When W substituting for Ti in B2 TiRu [Pm-3m] (12.5% W) is calculated with r2SCAN, the lattice constant a is 3.072 Å, the mean distance from the doped site to its 8 nearest neighbours is 2.667 Å and the change in volume per atom is 0.186 %.

We ran r2SCAN+rVV10 on a nanosheet of ZrSeTe [P3m1] (1 monolayer) and found that its formation energy is -1.23 eV per atom.

When Ba4ZrSnTi2O12 [Pmm2] is calculated with SevenNet-0 (machine-learned potential), the shear modulus (Hill average) is 71.72 GPa, the Young's modulus (Hill average) is 179.3 GPa, the highest zone-centre vibration of the computed cell is 756.0 cm⁻¹, the energy of mixing from Ba2SnTiO6 and Ba2ZrTiO6 in the Amm2 structure is -9.884 meV/atom, the Poisson's ratio (Hill average) is 0.250 and the longitudinal speed of sound in a polycrystal is 5.967 km/s.

When perovskite MgGeO₃(001) [Pnma] (slab thickness = 5.0 Å) is calculated with WC, the ionization energy is 6.17 eV.

We ran PBE on ordered CdSe₀.₁₂₅S₀.₁₂₅Te₀.₇₅ [Cm] and found that its formation energy is -0.41 eV per atom.

We ran LDA on a nanosheet of W₃S₄Se₂ [Cm] (2-layer slab) (remark: doubtful) and found that its ionization energy is 4.96 eV.

When MoTaN(100) [P4/nmm] (slab thickness = 7.7 Å) is calculated with r2SCAN, the work function is 3.96 eV.

When Zn [Cmcm] is calculated with PBE+D3(BJ), the theoretical band gap is 0.00 eV. Experimentally, Zn (P63/mmc) has a band gap of 0 eV (a metal, no gap).

We ran PBEsol on a Cd dopant on a Mg site in ScMg₃ [Pm3̄m] (substitution level 1/24) and found that its lattice constant a is 4.471 Å, its mean distance from the doped site to its 12 nearest neighbours is 3.139 Å and its change in volume per atom is -0.615 %.

When the (001) surface of MoSi2-type Hf2Cu [I4/mmm] (11.0 Å film) is calculated with PBEsol, the surface energy is 2.76 J/m².

We ran LDA on ordered Mg₀.₅Cd₀.₅Se(112̄0) [P3m1] (slab thickness = 4.3 Å) and found that its electron affinity is 3.69 eV.

When ordered Ga₀.₅Al₀.₅As(010) [Pmc2₁] (slab thickness = 13.8 Å) is calculated with PBEsol, the ionization energy is 5.12 eV.

We ran PBEsol on the neutral Al vacancy in AlScCTe [R3m] (28 atoms per supercell) and found that its mean outward shift of the defect site's first shell of neighbours is 0.537 Å and its largest shift of a host atom is 0.537 Å.

When a sheet of alpha-SnO [P4/nmm] (2 layers) is calculated with PBE+D3(BJ), the ionization energy is 4.52 eV. In the lab, SnO (P4/nmm) shows an ionisation energy of 4.65 eV (film, p-type, measured in air, photoelectron spectroscopy in air).

When trigonal Te(0001) (slab thickness = 9.9 Å) is calculated with PBEsol (remark: doubtful: it includes the strain energy of another functional's geometry), the surface energy is 0.44 J/m².

We ran PBE on AuLi₂Mg₃(101̄0) [P3̄m1] (slab thickness = 16.1 Å) and found that its density of states within about 0.2 eV of the Fermi level is 0.382 states/eV per atom.

We ran MACE-MPA-0 (machine-learned potential) on Cs₂Se₃ [Cmc2₁] and found that its formation energy is -0.85 eV per atom.

When Nb₂MgPb₂SrO₉ [P3̄m1] is calculated with PBE, the electron effective mass is 0.68 electron masses.

We ran PBE0@PBE on InNaTe₂(101) [I4/mcm] (slab thickness = 5.4 Å) and found that its theoretical smallest direct gap is 2.804 eV.

We ran PBE+D3(BJ) on a nanosheet of MoSeTe [P3̄m1] (1 monolayer) and found that its cleavage energy is 0.58 J/m².

When SiC₂(112̄0) [P3̄m1] (slab thickness = 7.3 Å) is calculated with RPBE (remark: doubtful: it includes the strain energy of another functional's geometry), the surface energy is 1.52 J/m².

We ran PBEsol on ordered AlAs₀.₅P₀.₅(010) [Pmc2₁] (slab thickness = 6.8 Å) and found that its mean distance to the nearest neighbour is 2.378 Å, its distance between the film's outermost nuclei is 5.021 Å and its shortest distance between two atoms is 2.355 Å.

We ran HSE06@PBE on BiLaS₃ [P3m1] and found that its theoretical smallest direct gap is 2.286 eV.

We ran GFN1-xTB (tight binding) on a Se dopant on a S site (next to 2 Mo and 1 Ti) in ReMo₂TiS₈ [Pmm2] (substitution level 1/16) and found that its density of states within about 0.4 eV of the Fermi level is 0.572 states/eV per atom.